We ran PET-MAD-S 1.6 (machine-learned potential) on AgBiF4 (Cmmm) (remark: without LO-TO splitting) and found that its highest-frequency Γ mode without LO–TO splitting is 433 cm⁻¹.
When ordered AlAs₀.₈₇₅Sb₀.₁₂₅ (No. 6) is calculated with PBEsol (remark: without LO-TO splitting), the highest-frequency Γ mode without LO–TO splitting is 370 cm⁻¹.
We ran PBEsol on Pt2ZnSn (F-43m) (at 16 GPa) (remark: without LO-TO splitting) and found that its highest-frequency Γ mode without LO–TO splitting is 192 cm⁻¹.
When TaBiSr₂O₆ (No. 25) is calculated with PBEsol (remark: without LO-TO splitting), the highest-frequency Γ mode without LO–TO splitting is 776 cm⁻¹.
When Fe4Co5Ni (Cmmm) is calculated with SevenNet-0 (machine-learned potential) (remark: doubtful: it relaxed to a cell whose proportions differ from the given one's by over 8%; without LO-TO splitting), the highest-frequency Γ mode without LO–TO splitting is 259 cm⁻¹.
We ran PBE on GaSc₂N₃ (No. 71) (remark: without LO-TO splitting) and found that its highest-frequency Γ mode without LO–TO splitting is 578 cm⁻¹.
We ran MACE-MPA-0 (machine-learned potential) on Ni₂Pd₂Rh₃ (No. 160) (remark: without LO-TO splitting) and found that its highest-frequency Γ mode without LO–TO splitting is 240 cm⁻¹.
We ran PBEsol on galena (lead sulfide) (remark: doubtful; without LO-TO splitting) and found that its highest-frequency Γ mode without LO–TO splitting is 62 cm⁻¹. Measurements on PbS (Fm-3m) find a highest zone-centre phonon of 65 cm⁻¹ (at 300 K).
We ran MACE-MPA-0 (machine-learned potential) on MnP-type iridium monosilicide (+4.5% shear strain between [100] and [010]) (remark: without LO-TO splitting) and found that its highest-frequency Γ mode without LO–TO splitting is 443 cm⁻¹.
We ran PET-OMAD-S (machine-learned potential) on AlInO₃ (No. 194) (+1% biaxial strain in the (10-10) plane) (remark: without LO-TO splitting) and found that its highest-frequency Γ mode without LO–TO splitting is 726 cm⁻¹.
When PbCsClBr₂ (No. 123) is calculated with PET-OMAD-S (machine-learned potential) (remark: without LO-TO splitting), the highest-frequency Γ mode without LO–TO splitting is 157 cm⁻¹.
We ran PET-OMAD-S (machine-learned potential) on Zr₃Si₅C₄Ge₄ (No. 6) (remark: without LO-TO splitting) and found that its highest-frequency Γ mode without LO–TO splitting is 909 cm⁻¹.
We ran optB88-vdW on 1T-platinum diselenide (No. 164) (-3% biaxial strain in the (0001) plane) (remark: doubtful: it relaxed to a cell whose proportions differ from the given one's by over 8%; without LO-TO splitting) and found that its highest-frequency Γ mode without LO–TO splitting is 223 cm⁻¹.
When B2 RuAl (No. 221) is calculated with PBEsol (remark: without LO-TO splitting), the highest-frequency Γ mode without LO–TO splitting is 324 cm⁻¹.
When Heusler YAu2In (Fm-3m) is calculated with MACE-MPA-0 (machine-learned potential) (remark: without LO-TO splitting), the highest-frequency Γ mode without LO–TO splitting is 129 cm⁻¹.
When InAlPAs (P3m1) (+4.5% uniaxial strain along [11-20], other dimensions held) is calculated with GFN1-xTB (tight binding) (remark: without LO-TO splitting), the highest-frequency Γ mode without LO–TO splitting is 351 cm⁻¹.